Simulation summary

Formula, Symmetry, experimental value, Method, net magnetic moment μ [Bohr magnetons per atom]
Co2Cu3Ni, "P4/mmm, tetragonal", -, PBE, 0.60
CoFeRuSi, "F-43m, cubic", "saturation moment per atom 1.2 μB (5 K, isothermal magnetisation)", LDA, 1.06
Ba2CuS3, "P-6, hexagonal", -, PW91, 0.16
NiSiTa, "Pnma, orthorhombic", -, PBE, 0.00